First-principles data

Calculations on trigonal V₂HfCN₂ in P3m1 with DFT (PBE) yield a density of states within about 0.4 eV of the Fermi level of 0.621 states/eV per atom, a spin polarisation near the Fermi level of 13.30 % and a largest spin moment on one atom of 0.840 μB. When unstrained NiAl (B2, Pm-3m) is measured, the density is 5.9 g/cm³. Calculations on B2 NiAl in Pm-3m (-1.6% biaxial strain in the (110) plane) with DFT (PBEsol) yield a density of 6.194 g/cm³, a mean distance to the nearest neighbour of 2.440 Å, a shortest distance from Al to its first shell of neighbours of 2.440 Å, a longest distance from Al to its first shell of neighbours of 2.484 Å and a strain normal to the (110) plane of 1.107 %. Calculations on monoclinic BaHf₂O₅ in C2/m (+2.25% [010] uniaxial strain) with DFT (PBEsol) yield a theoretical band gap of 3.15 eV. Calculations on lithium formate monohydrate (LiCH₃O₃) (under biaxial strain of -1.5% in the (001) plane, other dimensions fixed) with optB88-vdW (remark: doubtful) yield a hole mass (harmonic mean over directions) of 4.888 m_e. Calculations on Ti4Nb3Al9 in P4/mmm (-2% biaxial strain in the (001) plane) with revTPSS yield a density of states within about 0.4 eV of the Fermi level of 0.617 states/eV per atom and a mean in-plane stress, positive in tension of -4.909 GPa. Calculations on zinc-blende AlP in F-43m with PET-OMat-S (machine-learned potential) yield a volume of 20.9 Å³/atom. With DFT (PBEsol), we obtain for cristobalite-type BAsO₄ in I-4 (+0.75% (110) biaxial strain) (remark: without LO-TO splitting) a top optical phonon of 941 cm-1. Calculations on hexagonal TiTa₈AlC₆ in P-6m2 (-3% [11-20] uniaxial strain) with r2SCAN meta-GGA (remark: doubtful: the cells may differ in a second way, such as a distortion that only some of them made, so their differences needn't come from the stated change) yield a net moment of 0.06 μB/atom. Measurements on Si (cubic) find a bulk modulus of 97.6 GPa (single crystal, 298 K, from elastic constants, polynomial fit at zero pressure, picosecond acoustics). Calculations on cubic Si in Pm-3m with r²SCAN+D4 yield a bulk modulus of 107 GPa. Calculations on Zr2TiNiSi4 in Pm (-3% biaxial strain in the (010) plane, other dimensions held) with DFT (PBE) yield a density of states within about 0.2 eV of the Fermi level of 0.510 states/eV per atom. Calculations on orthorhombic H₂SeO₄ in P2₁2₁2₁ with DFT-LDA yield a theoretical smallest direct gap of 3.569 eV. With rigid-ion Morse (force field), we obtain for orthorhombic TiGe₂O₆ in C222 (remark: without LO-TO splitting) a top optical phonon of 1039 cm-1. In experiments on unstrained MnSnO3 (R-3), the volume is 12.02 Å³/atom (diffraction). Calculations on ilmenite-type MnSnO3 in R-3 (-3% biaxial strain in the (0001) plane) with MACE-MPA-0 (machine-learned potential) yield a volume of 12.2 Å³/atom. Calculations on rhombohedral C₃Si₃N₈ in R-3m with PET-MAD-S 1.6+D3(BJ) (machine-learned potential) yield an energy of formation of 0.22 eV/atom. Calculations on RuNiCuAl in P4mm (+2% uniaxial strain along [001]) with DFT (PBEsol) (remark: doubtful) yield a mean transverse strain of -0.788 %. With PBE+D3, we obtain for trigonal Cd₂HgZnS₄ in P3m1 (-3% [11-20] uniaxial strain, lateral dimensions fixed) a theoretical band gap of 0.69 eV. With DFT (PBE), we obtain for Zr5Nb in Pmmm a lattice constant a of 3.086 Å, a lattice constant b of 4.642 Å, a lattice constant c of 9.278 Å, a density of 6.858 g/cm³ and a mean distance to the nearest neighbour of 3.019 Å. With DFT (PBE), we obtain for CuGaPCl in R3m a volume of 21.0 Å³/atom. With GLLB-SC, we obtain for rhombohedral Li₂TaNbO₆ in R-3 (+3% [11-20] uniaxial strain) a theoretical smallest direct gap of 5.185 eV. With DFT (PBEsol), we obtain for orthorhombic Re₃Co₅ in Pmm2 (-1.2% (010) biaxial strain) a longest distance from Re to its first shell of neighbours of 2.735 Å and a strain normal to the (010) plane of 0.865 %. With DFT (PBE), we obtain for hexagonal Zr₆CoGa₂ in P-62m a volume of 19.9 Å³/atom. With PBE+D4, we obtain for trigonal HgZn₃S₂Se₂ in P3m1 a volume of 22.8 Å³/atom. Calculations on monoclinic YLuSi₂O₇ in C2 with SevenNet-0 (machine-learned potential) yield a bulk modulus of 142 GPa. With r2SCAN meta-GGA, we obtain for L12 PdPt₃ ([110], [001] shear strain component = +2.4%) (remark: doubtful) a mean Fermi velocity of 2.913 10⁵ m/s.